Computed values

[PBEsol+U] LaGdV2O6 [P4/mmm] (remark: not the ground state; doubtful): total magnetic moment per atom = 0.9 Bohr magnetons per atom
[rev-vdW-DF2] Sn2S3O12 [R-3], -3% equibiaxial strain in (0001): calculated direct gap Eg,dir = 3.006 eV
[MS2] altaite (lead monotelluride): atomic volume = 33 Å3/atom; vs measured: volume 33.60 Å³/atom (diffraction)
[MACE-MPA-0 (machine-learned potential)] Fe3Co4Ni2Si3 [P-3m1]: G_VRH = 49.88 GPa, Hill-averaged Young's modulus = 138.8 GPa, elastic stiffness c11 = 349.8 GPa, elastic stiffness c12 = 166.1 GPa, elastic stiffness c13 = 123.8 GPa, elastic stiffness c33 = 395.2 GPa
[rigid-ion Morse (force field)] rock-salt CaO [Fm-3m], at 9 GPa (remark: without LO-TO splitting): highest Γ-point phonon frequency = 456 cm⁻¹; vs measured: CaO (Fm-3m) at ambient pressure: highest zone-centre phonon 295 cm⁻¹ (infrared dielectric response)
[DFT (PBE)] HfZr3O8 [P-4m2], +0.8% uniaxial deformation along [110] (remark: doubtful): hole effective mass (harmonic mean over directions) = 1.627 m_0
[GFN1-xTB (tight binding)] GeSi2N4 [Cc], -2% biaxial strain in the (001) plane (remark: doubtful): hole effective mass (harmonic mean over directions) = 2.598 m_0
[DFT (PBE)] MoCoAl10 [R-3], -1.5% uniaxial strain along [1-100], other dimensions held: DOS near EF (about ±0.4 eV) = 0.451 states/eV per atom
[MACE-MPA-0 (machine-learned potential)] CsRbPdHgI6 [P42/mmc]: atomic volume = 46 Å3/atom
[DFT-LDA] HfWO5 [I4mm]: atomic volume = 19 Å3/atom
[DFT (PBE)] CdHgPCl [Pmm2], +2.4% equibiaxial strain in (010): lowest zone-center optical phonon frequency (negative if imaginary) = 50.14 cm⁻¹
[r2SCAN meta-GGA] NbW2IrO8 [Cmmm] (remark: doubtful): DOS near EF (about ±0.4 eV) = 0.472 states/eV per atom
[DFT (PBE)] Hf2NTe [Pmm2]: average nearest-neighbor distance ⟨dNN⟩ = 2.516 Å, a = 3.267 Å, b = 3.404 Å, lattice constant c = 6.494 Å, mean bond length between the Te site and its 6 nearest neighbours = 2.901 Å
[rSCAN] W3VSe4Te4 [P3m1]: total magnetic moment per atom = 0.1 Bohr magnetons per atom
[DFT (PBEsol)] In4AlP5 [R3m], -2% uniaxial strain along [0001]: a = 4.118 Å, lattice constant c = 49.22 Å, D_calc = 4.418 g/cc, average nearest-neighbor distance ⟨dNN⟩ = 2.477 Å, d_min(P–first shell) = 2.339 Å, maximum first-shell bond length around phosphorus = 2.537 Å
[LAK] PbCaFeTaO6 [F-43m], external pressure of 3 GPa: calculated electronic band gap = 0.0 eV
[PBE+D3(BJ)] Ge2CO2 [I-4m2] (remark: doubtful): hole effective mass (harmonic mean over directions) = 0.644 m_0
[PET-OMat-S+D3(BJ) (machine-learned potential)] Mo4SSe4Te3 [P3m1], +3% biaxial strain in the (0001) plane: atomic volume = 22 Å3/atom
[DFT-LDA] BaSr2P2O8 [R-3m], +3% equibiaxial strain in (0001): calculated electronic band gap = 4.8 eV
[r2SCAN meta-GGA] LiNi3Cu3Ge [Amm2]: DOS near EF (about ±0.2 eV) = 0.460 states/eV per atom
[PET-MAD-S 1.6 (machine-learned potential)] Ca3PSb [Pmm2], -1.5% equibiaxial strain in (010): lowest zone-center optical phonon frequency (negative if imaginary) = 77.84 cm⁻¹
[DFT (PBEsol)] KPtS6I [P312], -1.5% equibiaxial strain in (10-10): lattice constant c = 7.285 Å, D_calc = 3.868 g/cc, average nearest-neighbor distance ⟨dNN⟩ = 2.447 Å, d_min(Pt–first shell) = 2.340 Å, maximum first-shell bond length around platinum = 2.347 Å, lattice strain Δd/d0 of the (10-10) planes = 1.285 %
[PET-OMAD-S (machine-learned potential)] HfNb2CN2 [P3m1]: atomic volume = 11 Å3/atom
[DFT (PBE)] NiFe [Pm-3m]: DOS near EF (about ±0.2 eV) = 1.552 states/eV per atom, average vF = 2.675 10⁵ m/s, spin polarization near the Fermi level = -78.75 %, highest spin magnetic moment among all atomic sites = 2.745 Bohr magnetons; vs measured: NiFe (alloy, Fm-3m): ordered moment 2.6 μB (for Fe, neutron diffuse scattering)
[PBE+U] Li4Fe2OF8 [Cc]: enthalpy of formation = -2.8 eV per atom
[SevenNet-l3i5 (machine-learned potential)] lithium calcium aluminium fluoride [P-31m]: atomic volume = 13 Å3/atom; vs measured: LiCaAlF6 (P-31c): volume 11.57 Å³/atom (diffraction)
[SevenNet-0 (machine-learned potential)] RbMnSb [P4/nmm], +1.5% equibiaxial strain in (001): total energy per atom referenced to zero strain = 1.560 meV/atom, mean in-plane stress σ∥ (positive = tensile) = 0.490 GPa
[DFT (PBEsol)] TiWO4 [I-4m2]: bulk modulus B = 197 GPa
[LAK] Ta3NbO10 [Pm], +1.5% [100]/[001] shear strain: calculated electronic band gap = 2.6 eV
[DFT (PBEsol)] LaYAl2O6 [R32]: a = 5.309 Å, lattice constant c = 12.85 Å, D_calc = 5.998 g/cc, average nearest-neighbor distance ⟨dNN⟩ = 1.983 Å, d_min(Al–first shell) = 1.887 Å, maximum first-shell bond length around aluminum = 1.909 Å
[WC] hcp elemental erbium: total magnetic moment per atom = 2.2 Bohr magnetons per atom; vs measured: saturation moment per atom 9.1 μB (low-temperature saturation magnetization)
[PET-MAD-S 1.6 (machine-learned potential)] Zr2NbN3 [Immm], (001) plane strained biaxially by +2.4%, remaining dimensions unchanged: total energy per atom referenced to zero strain = 20.49 meV/atom, mean in-plane stress σ∥ (positive = tensile) = 11.16 GPa